Simulation summary

compound & symmetry & case & functional & remark & result & measured \\
\hline
ordered AlP$_{0.8}$As$_{0.2}$ & R3m & - & SevenNet-l3i5+D3(BJ) (machine-learned potential) & - & bulk modulus 92 GPa & - \\
TiWO$_5$ (titanium tungsten oxide) & I4mm & at a pressure of 3 GPa & DFT (PBE) & - & change in volume -2.313 % & - \\
gold & Im-3m & - & DFT (PBEsol) & - & mean Fermi velocity 14.05 10⁵ m/s; elastic constant C11 162.8 GPa; elastic constant C12 173.3 GPa; elastic constant C44 71.53 GPa & - \\
KAgSeO6 & P312 & at 12 GPa & mBJ & doubtful & hole mass (harmonic mean over directions) 3.797 m_e & - \\
Y$_2$PdInSi$_4$ (yttrium palladium indium silicide) & P4/mmm & - & DFT (PBEsol) & - & energy of formation -0.45 eV per atom & - \\
CdI2-type magnesium iodide & P-3m1 & +2% equibiaxial strain in (0001), other strain components zero & CHGNet 0.3.0+D3(BJ) (machine-learned potential) & - & energy relative to the unstrained cell 3.222 meV/atom; mean in-plane stress, positive in tension 0.780 GPa & - \\
MgAgFeF$_6$ (magnesium silver iron fluoride) & P321 & - & r2SCAN meta-GGA & - & largest spin moment on one atom 4.290 μB & - \\
Hf$_2$Mo$_2$CN$_3$ & P-6m2 & - & PET-MAD-S 1.6 (machine-learned potential) & - & shear modulus (Hill average) 171.8 GPa; Young's modulus (Hill average) 426.9 GPa; elastic constant C11 448.6 GPa; elastic constant C12 152.3 GPa; elastic constant C13 178.7 GPa; elastic constant C33 598.2 GPa & - \\
HfTa$_2$C$_3$ (hafnium tantalum carbide) & P-3m1 & - & r2SCAN meta-GGA & - & density of states within about 0.2 eV of the Fermi level 0.247 states/eV per atom & - \\
Pb$_2$MgSn$_2$Te$_5$ (lead magnesium tin telluride) & P4mm & cell parameters taken from Pb$_2$CdSn$_2$Te$_5$ & DFT (PBEsol) & - & calculated band gap 0.00 eV & - \\
Hf$_2$CSi & Pmmn & - & DFT (PBE) & - & volume 15.8 Å³ per atom & - \\
Mo4S3Se4Te & Cm & - & GFN1-xTB (tight binding) & doubtful: it relaxed to a cell whose proportions differ from the given one's by over 8% & volume 19.2 Å³ per atom & - \\
hexagonal close-packed copper & - & - & GFN1-xTB (tight binding) & - & energy relative to the bcc structure -19.67 meV/atom & - \\
hexagonal nickel(II) selenide & - & - & DFT (PBEsol) & - & energy of formation -0.30 eV per atom & NiSe (phase not stated): formation enthalpy = -0.388 eV/atom (298 K) \\
SnGe$_7$Si$_4$ & Cm & - & DFT-LDA & - & volume 21.8 Å³ per atom & - \\
Al$_6$P$_5$As & P3m1 & biaxially strained by +1% in the (0001) plane & DFT (PBEsol) & - & static permittivity 10.8 & - \\
SbAlNP & P3m1 & - & r2SCAN meta-GGA & - & calculated band gap 0.00 eV & - \\
ordered Ge$_{0.25}$Si$_{0.75}$ & R3m & biaxially strained by +0.75% in the (0001) plane & DFT (PBEsol) & - & energy relative to the unstrained cell 1.430 meV/atom; mean in-plane stress, positive in tension 1.515 GPa & - \\
intermetallic CoFe & Cmmm & - & r2SCAN meta-GGA & - & net moment 2.31 μB per atom & Fe0.5Co0.5 (Pm-3m): saturation moment per atom = 2.42 μB (magnetization) \\
ordered InP$_{0.5}$As$_{0.5}$ & P-4m2 & - & PBE+D3(BJ) & - & energy of formation -0.17 eV per atom & - \\
Sn$_2$PtS$_5$Se & P3m1 & uniaxial strain ε = -1% along [0001] & PET-OMat-S+D3(BJ) (machine-learned potential) & - & volume 20.9 Å³ per atom & - \\
MgScS$_2$I & I-4m2 & cell parameters taken from MgScSe$_2$I & PET-MAD-S 1.6 (machine-learned potential) & - & lowest optical phonon at the zone centre (negative if imaginary) 36.85 cm⁻¹ & - \\
Ag & Fm-3m & - & r2SCAN meta-GGA & - & volume 17.3 Å³ per atom & volume = 16.87 Å³/atom (diffraction) \\
YScN$_2$ (yttrium scandium nitride) & P4/mmm & - & RPBE & doubtful: the gap is so narrow that the bands may be crossed or inverted & calculated smallest direct gap 0.126 eV & - \\